DFT results

1. epsilon1-Cu3Ge (space group Pmmn): r²SCAN unit-cell parameter a 4.182 Å, cell parameter along the b axis 5.233 Å, lattice constant c 4.528 Å, crystal density 8.823 g/cc, mean nearest-neighbour distance 2.571 Å; vs measured: a = 4.2 Å (on the paper's own axes)
2. BaCoSn3 intermetallic (space group I4mm, #107): r²SCAN unit-cell parameter a 4.797 Å, lattice constant c 11.00 Å, crystal density 7.244 g/cc, mean nearest-neighbour distance 2.717 Å, shortest bond length from Ba to its first coordination sphere 3.462 Å, longest Ba–X distance (X = first-shell neighbor) 3.839 Å
3. zirconium titanium palladium silicide ZrTi2PdSi4 (space group Pm, #6): r²SCAN unit-cell parameter a 5.173 Å, cell parameter along the b axis 3.699 Å, lattice constant c 6.533 Å, crystal density 5.409 g/cc, mean nearest-neighbour distance 2.531 Å, β angle of the conventional unit cell 94.84 deg
4. post-perovskite magnesium metagermanate (space group Cmcm, #63), at 8 GPa: HSE06 unit-cell parameter a 2.773 Å, cell parameter along the b axis 9.193 Å, lattice constant c 6.837 Å, crystal density 5.523 g/cc, mean nearest-neighbour distance 1.907 Å, shortest bond length from O to its first coordination sphere 1.873 Å; vs measured: MgGeO3 (ilmenite, R-3) at ambient pressure: density = 4.97 g/cm³
5. Ti4MoGeSi2 (space group Imm2, #44), -2.4% biaxial strain in the (001) plane: r²SCAN unit-cell parameter a 3.592 Å, cell parameter along the b axis 4.158 Å, lattice constant c 15.78 Å, crystal density 5.867 g/cc, mean nearest-neighbour distance 2.662 Å, shortest bond length from Si to its first coordination sphere 2.659 Å
6. rock salt gallium monotelluride (space group Fm-3m, #225): PBEsol unit-cell parameter a 5.792 Å, crystal density 6.745 g/cc, mean nearest-neighbour distance 2.896 Å; vs measured: GaTe (monoclinic, C2/m): density = 5.44 g/cm³
7. Co3PdNi4 intermetallic (space group C2/m, #12), at 10 GPa: PBEsol unit-cell parameter a 7.834 Å, cell parameter along the b axis 3.454 Å, lattice constant c 6.932 Å, crystal density 10.21 g/cc, mean nearest-neighbour distance 2.402 Å, shortest bond length from Co to its first coordination sphere 2.380 Å
8. barium calcium niobium oxide Ba2CaNbO6 (space group C2/m, #12): r²SCAN unit-cell parameter a 10.41 Å, cell parameter along the b axis 5.998 Å, lattice constant c 6.049 Å, crystal density 5.430 g/cc, mean nearest-neighbour distance 2.168 Å, β angle of the conventional unit cell 125.4 deg
9. PtPdNi3 intermetallic (space group Imm2, #44): PBEsol unit-cell parameter a 2.636 Å, cell parameter along the b axis 3.556 Å, lattice constant c 13.17 Å, crystal density 12.85 g/cc, mean nearest-neighbour distance 2.464 Å
10. barium bismuth oxide (space group Pm-3m, #221), at 4 GPa: r²SCAN unit-cell parameter a 4.330 Å, crystal density 8.065 g/cc, mean nearest-neighbour distance 2.344 Å, shortest bond length from O to its first coordination sphere 2.165 Å, longest O–X distance (X = first-shell neighbor) 2.165 Å, volume change -3.021 %; vs measured: BaBiO3 (orthorhombic) at ambient pressure: density = 7.88 g/cm³
11. Au2CdSiS3Te (space group Cm, #8): PBEsol unit-cell parameter a 8.275 Å, cell parameter along the b axis 8.114 Å, lattice constant c 6.796 Å, crystal density 6.910 g/cc, mean nearest-neighbour distance 2.319 Å, β angle of the conventional unit cell 127.0 deg
12. MoPd4 (space group I4/m), +1% biaxial strain in the (001) plane: r²SCAN unit-cell parameter a 6.277 Å, lattice constant c 3.801 Å, crystal density 11.57 g/cc, mean nearest-neighbour distance 2.720 Å, shortest bond length from Pd to its first coordination sphere 2.719 Å, longest Pd–X distance (X = first-shell neighbor) 2.884 Å